compound  symmetry  system  theory  remark  result  lab value
Y2Ge  P31m  Al incorporated on the Ge sublattice (site 2 of 2), 1 in 9  HSE06  -  substitution energy 1.27 eV  -
BaAg2Sn2  I4/mmm  Ca incorporated on the Ba sublattice, 1 in 5  r2SCAN  -  lattice constant a 4.796 Å; lattice constant c 11.56 Å; mean distance from the doped site to its 16 nearest neighbours 3.699 Å; change in volume per atom -1.731 %  -
Li2TiTeO6  R3  Cd incorporated on the Li sublattice (3-fold site), 1 in 8  LDA  doubtful: it includes the strain energy of another functional's geometry  substitution energy 3.21 eV  -
Ir2NiGe4  C2/m  -  r2SCAN+rVV10  -  computed band gap 0.00 eV  -
Zn3SSeTe  Imm2  I substituting for Se, 1 in 5  r2SCAN  -  substitution energy 2.16 eV  -
(110) MgZrRhIn surface  F-43m  7.0 Å film  HSE06  -  computed band gap 0.00 eV  -
(001) Ti2GeO6 surface  P42/mnm  13.2 Å film  HISS  -  computed band gap 3.84 eV  -
Sr2CdAs2  Cmc21  -  r2SCAN  -  lattice constant a 4.462 Å; lattice constant b 16.96 Å; lattice constant c 7.667 Å  a = 4.446, b = 16.904, c = 7.588 Å (single crystal, single-crystal X-ray diffraction, on the paper's own axes)
Mg2Pd9Au  P4/mmm  Ni substituting for Au, 1 in 4  r2SCAN+rVV10  doubtful  net spin moment of the cell 2.497 μB  -
MoRuGe2  P21  -  PBEsol  -  energy of formation -0.24 eV/atom  -
Ta4Ti2SnPb  C2  -  HSE06  -  density of states within about 0.4 eV of the Fermi level 0.867 states/eV per atom  -
Y2GeAs  Cmcm  (001) surface, 4.0 Å film  PBEsol  -  surface energy 1.22 J/m2  -
VFe4Ga3  I4/mmm  neutral Ga vacancy (site 2 of 2), 32-atom cell  r2SCAN  doubtful: it relaxed to a cell whose proportions differ from the given one's by over 8%  density of states within about 0.4 eV of the Fermi level 0.673 states/eV per atom; spin polarisation near the Fermi level -48.88 %; net spin moment of the cell 32.57 μB; largest spin moment on one atom 2.760 μB  -
(100) Ag2GeS2Te surface  Imm2  4.1 Å film  HSE06  -  computed smallest direct gap 2.385 eV  -
PtCu5  C2/m  -  BEEF-vdW  -  density of states within about 0.4 eV of the Fermi level 0.338 states/eV per atom  -
TiNi4Al5  P4/mmm  -  LDA  doubtful: it includes the strain energy of another functional's geometry  energy of formation -0.65 eV/atom  -
Bi3InSb2Te9  -  sheet  LDA  doubtful  ionization energy 5.18 eV  -
Pd2CuIn3  P4/mmm  -  PBEsol  -  density of states within about 0.4 eV of the Fermi level 0.302 states/eV per atom  -
Ba2LaTaO6  R-3  -  r2SCAN0  -  computed widest gap near the Fermi level 6.252 eV; computed gap between filled and empty levels 6.252 eV  -
Tl3SeF  P21/m  -  PBEsol  -  bulk modulus 17 GPa  -
(110) Ag2Cu7 surface  I4/mmm  3.9 Å film  PBEsol  -  surface energy 1.56 J/m2  -
(10-10) Sc3FeGa3Sn2 surface  P-62m  18.0 Å film  BEEF-vdW  -  density of states within about 0.2 eV of the Fermi level 0.486 states/eV per atom  -
Mg4ZnCdO6  Pm  -  PBEsol  -  mean distance from Zn to its 6 nearest neighbours 2.126 Å; mean distance from Cd to its 6 nearest neighbours 2.270 Å  -
Cs2HfBr5I  I4mm  -  r2SCAN  -  hole mass (harmonic mean over directions) 0.974 m_e; shear modulus (Hill average) 6.12 GPa; Young's modulus (Hill average) 15.45 GPa; elastic constant C11 19.82 GPa; elastic constant C12 4.85 GPa; elastic constant C13 8.04 GPa  -
MgRu4FeGa2  P4/mmm  neutral Mg antisite on the Ga site (14-fold site), 32-atom cell, from the pure elements  SevenNet-l3i5 (machine-learned potential)  not the ground state  defect formation energy 1.10 eV  -
(001) NaAsS2 surface  C2/c  13.7 Å film  TASK  -  ionization energy 5.11 eV  -
Ta3V2CN4  P-6m2  neutral N vacancy (next to 6 Ta), 40-atom cell  HSE06  -  density of states within about 0.4 eV of the Fermi level 0.231 states/eV per atom  -
HfSe3  P21/m  vanadium incorporated on the Hf sublattice, 1 in 8  rVV10  -  density of states within about 0.4 eV of the Fermi level 0.197 states/eV per atom; spin polarisation near the Fermi level 17.45 %; net spin moment of the cell 0.578 μB; largest spin moment on one atom 0.757 μB  -
YScHf2P4  P2/m  Sb incorporated on the P sublattice (next to 3 Hf, 1 Sc and 2 Y), 1 in 16  HSE06  -  density of states within about 0.4 eV of the Fermi level 0.280 states/eV per atom  -
Mg3CdZn3O7  Cm  neutral Zn vacancy (site 2 of 3), 28-atom cell  PBEsol  -  net spin moment of the cell 2 μB; largest spin moment on one atom 0.420 μB  -
HfTiCoIn  P4mm  -  HSE06  -  computed band gap 0.00 eV  -
(100) Cu3SbTe4 surface  I-42m  9.0 Å film  HISS  -  work function 5.54 eV  -